r2SCAN meta-GGA run on TaHf2NbSi4 (Pmmm) finished: volume = 16.5 A^3/atom
MACE-MPA-0 (machine-learned potential) run on B2 rubidium bromide finished: volume = 36.7 A^3/atom; vs lab value: RbBr (Fm-3m): volume 40.65 Å³/atom (diffraction)
DFT (PBEsol) run on LuScTa2O8 (P2) finished: volume = 11.9 A^3/atom
PET-OMat-S (machine-learned potential) run on SnPbSi2Ge4 (I-4) finished: volume = 26.2 A^3/atom
DFT (PBEsol) run on Cr3TiSi4 (R3) finished: volume = 12.5 A^3/atom
PET-OMat-S+D3(BJ) (machine-learned potential) run on Ga3AsSb2 (I-4m2), under biaxial strain of -1.5% in the (001) plane finished: volume = 26.4 A^3/atom
DFT (PBEsol) run on Al6N5P (P3m1), -1% biaxial strain in the (0001) plane finished: volume = 11.6 A^3/atom
DFT (PBE) run on TiTaC2 (P4/mmm) finished: volume = 10.7 A^3/atom
DFT (PBEsol) run on NaYIr5Ag5 (Cmm2), external pressure of 3 GPa finished: volume = 17.9 A^3/atom
DFT (PBE) run on WTi2V2C5 (R3m), +2.4% biaxial strain in the (0001) plane finished: volume = 10.1 A^3/atom
PET-OMAD-S (machine-learned potential) run on CsRbGe2Br6 (Pm) finished: volume = 35.3 A^3/atom
PET-OMAD-S (machine-learned potential) run on Ga4P2SbAs (Cm), under biaxial strain of -1.2% in the (001) plane finished: volume = 22.3 A^3/atom
PBE+D3 run on silicon dioxide (Ima2), under biaxial strain of +1% in the (001) plane finished: volume = 18.4 A^3/atom; vs lab value: unstrained SiO2 (P3221): volume 12.55 Å³/atom (diffraction)
DFT (PBE) run on copper antimony ditelluride (R3m), external pressure of 4 GPa finished: volume = 24.5 A^3/atom
Stillinger-Weber (force field) run on zinc-blende ZnSe, under biaxial strain of -4.5% in the (001) plane finished: volume = 21.8 A^3/atom; vs lab value: unstrained ZnSe (F-43m): volume 22.76 Å³/atom (diffraction)
SevenNet-l3i5 (machine-learned potential) run on InAl3AsSb3 (R3m) finished: volume = 30.1 A^3/atom
DFT (PBEsol) run on MgCu2O3 (Pmmn), +3% biaxial strain in the (001) plane finished: volume = 10.3 A^3/atom; vs lab value: unstrained MgCu2O3 (Pmmn): volume 9.94 Å³/atom (diffraction)
PET-OMat-S (machine-learned potential) run on Bi2Sb2S3Te3 (Cm) (remark: doubtful: it relaxed to a cell whose proportions differ from the given one's by over 8%) finished: volume = 33.3 A^3/atom
PBE+D3(BJ) run on Mo3ReS8 (Imm2), under biaxial strain of +1% in the (001) plane finished: volume = 17.5 A^3/atom
PET-OMat-S (machine-learned potential) run on ordered Sn0.2Ge0.1Si0.7 (Cm), under biaxial strain of -2% in the (010) plane finished: volume = 22.7 A^3/atom
RPBE run on InAlN2 (Cm), -3% uniaxial strain along [100] finished: volume = 13.2 A^3/atom
MACE-MPA-0 (machine-learned potential) run on cadmium metavanadate (Fm-3m), external pressure of 15 GPa finished: volume = 11.0 A^3/atom; vs lab value: CdV2O6 (C2/m) at ambient pressure: volume 12.01 Å³/atom (diffraction)
PET-MAD-S 1.6 (machine-learned potential) run on AZTS (I-42m), under biaxial strain of -1.5% in the (110) plane finished: volume = 22.6 A^3/atom
DFT (PBEsol) run on ordered Ge0.375Si0.625 (Amm2), under biaxial strain of +4.5% in the (001) plane finished: volume = 22.0 A^3/atom